In experiments on BaO (Fm-3m), the band gap is 3.95 eV. hybrid DFT (HSE06) gives barium monoxide (P-6m2, #187) a calculated E_g of 3.5 eV.

hybrid DFT (HSE06) gives SrCa3GeSi (P21/m) a calculated E_g of 0.8 eV.